BiHg<sub>2</sub>K<sub>2</sub>Sb (No. 187), external pressure of 2 GPa by WC -> computed band gap 0.00 eV
Mg2Cd4Se3Te3 (P3m1), at 3 GPa by DFT (PBEsol) -> computed band gap 0.56 eV
Ge3SSeTe (#8), +2.4% strain along the [001] axis, no transverse cell relaxation by LAK -> computed band gap 0.29 eV
NaCs<sub>2</sub>SbCl<sub>6</sub> double perovskite (No. 225) by LAK -> computed band gap 3.58 eV
Ge3Si3N8 (R3), -2.4% biaxial strain in the (10-10) plane by DFT (PBE) -> computed band gap 3.26 eV
GaAl2BN4 (P3m1) by HSE06@PBE -> computed band gap 4.85 eV
MoW<sub>2</sub>S<sub>6</sub>, 2D sheet by GFN1-xTB (tight binding) -> computed band gap 1.84 eV
cubic TiSrO<sub>3</sub> by hybrid DFT (HSE06) -> computed band gap 3.34 eV [expt.: band gap = 3.2 eV (bulk)]
Zr<sub>2</sub>As<sub>3</sub>Se (No. 99) by DFT-LDA -> computed band gap 0.00 eV
YSeH (No. 187) by PBE0@PBE -> computed band gap 2.96 eV
SrPbZrTiO6 (Pmm2) by DFT (PBEsol) -> computed band gap 2.32 eV
Ge<sub>7</sub>Si (No. 35), biaxial ε<sub>∥</sub> = +2%, (001) plane by DFT (r2SCAN) (remark: doubtful: the gap is so narrow that the bands may be crossed or inverted) -> computed band gap 0.14 eV
InCuF<sub>4</sub> (No. 12), biaxial ε<sub>∥</sub> = -2.4%, (001) plane by DFT (r2SCAN) (remark: doubtful: so small a gap may close between the k-points) -> computed band gap 0.02 eV
NaAsSSe (No. 160) by DFT (PBE) -> computed band gap 0.93 eV
SrCaC2O6 (Pmc21) by DFT (r2SCAN) -> computed band gap 5.47 eV
GaBSb2 (P-6m2) by rev-vdW-DF2 -> computed band gap 0.00 eV
ZnBaAsF (No. 129) by HSE03 -> computed band gap 0.87 eV
ZnHgSSe (No. 156) by HSE06+D3(BJ) -> computed band gap 0.84 eV
TiHf<sub>2</sub>N<sub>3</sub> (No. 12), ε_[001] = -3%, uniaxial by LAK -> computed band gap 0.00 eV
Zn<sub>2</sub>MnLa (No. 123), ε_[100] = -1%, uniaxial by DFT (PBE) -> computed band gap 0.00 eV
Ba<sub>2</sub>N (No. 166) by PBE+D3(BJ) -> computed band gap 0.00 eV [expt.: band gap = 0 eV (metallic, no gap)]
HfTi5Si6 (Pmmm), at 10 GPa by DFT (PBE) -> computed band gap 0.00 eV
Ti<sub>3</sub>O<sub>5</sub> (No. 12), biaxial ε<sub>∥</sub> = -0.5%, (100) plane by DFT (PBEsol) -> computed band gap 0.00 eV [expt.: unstrained Ti3O5 (C2/m): band gap = 0.3 eV (single crystal, 295 K, onset of optical conductivity from polarized reflectivity)]
CoAg (Pm-3m) by DFT (r2SCAN) -> computed band gap 0.00 eV
CrTeMo<sub>2</sub>O<sub>12</sub> (No. 107), in the WTeMo<sub>2</sub>O<sub>12</sub> lattice by DFT (PBEsol) (remark: doubtful: the gap is so narrow that the bands may be crossed or inverted) -> computed band gap 0.12 eV
CaMg<sub>2</sub>SrH<sub>8</sub> (No. 164) by HSE03 -> computed band gap 3.25 eV
ZnCdTe<sub>2</sub> (No. 26) by HSE06@PBE -> computed band gap 1.52 eV
MgNi<sub>4</sub>Ge (No. 187), external pressure of 15 GPa by DFT (PBE) -> computed band gap 0.00 eV
Si<sub>3</sub>CO<sub>8</sub> (No. 5) by DFT (r2SCAN) -> computed band gap 6.75 eV
Fe<sub>4</sub>Sr<sub>4</sub>O<sub>11</sub> (No. 65) by DFT (PBEsol) -> computed band gap 0.00 eV
CoB (No. 62), biaxial ε<sub>∥</sub> = -0.8%, (001) plane by DFT-LDA -> computed band gap 0.00 eV [expt.: unstrained CoB (Pnma): band gap = 0 eV (a metal, no gap)]
AlGaN<sub>2</sub> (No. 8), ordered Cm structure with 50% unlike-atom pairs by B3LYP -> computed band gap 4.77 eV